DFT results

Compound	Space group	System	Theory	Remark	Result	measured
CsCl-type RuNb	-	-	r2SCAN	without LO-TO splitting	ω_max(Γ) 124 cm⁻¹	-
cubic PbSiO3	Pm-3m	-	PBE	-	V/N 10.7 Å^3/atom	PbSiO3 (P2/c): volume = 14.93 Å³/atom (diffraction)
tetragonal lutetium indium nitride Lu3InN4	I4/mmm	-	PET-OMAD-S (machine-learned potential)	-	heat of formation -1.17 eV atom⁻¹	-
B2 ZrCu	-	uniaxial strain ε = +0.8% along [110]	PBE	-	computed band gap 0.00 eV	-
TaMoC2	C2/m	on the lattice of TaNbC2	PBE	doubtful	density of states N(E) averaged over approximately EF ± 0.4 eV 0.451 states/eV per atom	-
α-cristobalite-like CO2	-	(001) plane strained biaxially by -1.2%	PBEsol+D3	-	CBM effective mass 1.09 m_e	-
Li2In3Sn2Pb	Pmmm	-0.75% biaxial strain in the (001) plane	PET-MAD-S 1.6 (machine-learned potential)	-	strain energy Es 0.537 meV/atom; direction-averaged in-plane stress σip (positive for tension) -0.476 GPa	-
indium telluride InTe	-	ultrathin sheet	LDA	doubtful: it includes the strain energy of another functional's geometry	heat of formation -0.21 eV atom⁻¹	-
cubic perovskite MoCaO3	-	at 6 gigapascals	PET-OMAD-S (machine-learned potential)	-	minimum optical phonon frequency ω_min at the Γ point (imaginary modes negative) -65.86 cm⁻¹	-
tetragonal hafnium tungsten titanium oxide HfWTi2O8	P-4m2	(110) plane strained biaxially by +2%	PBEsol	-	magnetization M 0.11 μB per atom	-
monoclinic Zr2As3NS12	Pm	-	PBE	-	V/N 26.6 Å^3/atom	-
tetragonal chromium manganese iron boride Cr4MnFeB4	P4/m	uniaxial strain ε = -0.75% along [001]	PBEsol	-	unit-cell parameter a 5.460 Å; lattice constant c 2.857 Å; crystal density 7.056 g/cm3; nearest-neighbor distance averaged over all atoms 2.021 Å; min. B–1NN distance 1.804 Å; maximum first-shell B–neighbour separation r_max 1.804 Å	-